{"formula": "CrNi2Si3", "sg": "Pmc21", "xc": "DFT (r2SCAN)", "reflectance at a wavelength of 450 nm [%]": 43, "reflectance at a wavelength of 550 nm [%]": 45, "reflectance at a wavelength of 633 nm [%]": 46, "reflectance at a wavelength of 650 nm [%]": 47}
{"formula": "KLiCdSe2", "sg": "P3m1", "xc": "r²SCAN+rVV10", "energy spacing of the two uppermost valence bands [eV]": 0.00}
{"formula": "SrIrCuGe2", "sg": "I-4m2", "case": "193Ir Mössbauer spectrum", "xc": "DFT (r2SCAN)", "δ(Ir) relative to metallic Ir [mm/s]": -0.02}
{"formula": "KGdF4", "sg": "Pnma", "xc": "DFT (r2SCAN)", "m_h* along a [mₑ]": 30, "hole effective mass along [010] [mₑ]": 30, "c-axis hole effective mass [mₑ]": 38}
{"formula": "NiTiMoO6", "sg": "P42nm", "xc": "r²SCAN+U", "nearest-neighbour bond length d(Mo–O) [Å]": 1.90, "nearest-neighbour bond length d(Ti–O) [Å]": 1.93, "nearest-neighbour bond length d(Ni–O) [Å]": 2.04}
{"formula": "dicopper sulfide", "sg": "Imm2", "xc": "DFT (r2SCAN)", "CIE 1976 lightness": 65, "color coordinate a*": -2, "b* value": -6, "CIELAB chroma C*": 6}
{"formula": "BiAs3Se6", "sg": "P21/m", "xc": "r²SCAN+rVV10 shifted to the HSE06 gap", "calculated blueshift of the absorption onset from the bandgap [eV]": 0.22, "direct absorption onset at α = 10 μm⁻¹ [eV]": 1.71, "direct-transition absorption coefficient α(589 nm) [per μm]": 27, "limiting efficiency of a 0.5-micrometre-thick solar cell based on the direct absorption spectrum [%]": 25.1}
{"formula": "MgTi2O5", "sg": "Cmc21", "lab value": "MgTi2O5 (alloy, Cmcm): band gap 3.4 eV", "xc": "hybrid DFT (HSE06)", "calculated band gap E_g [eV]": 4.5}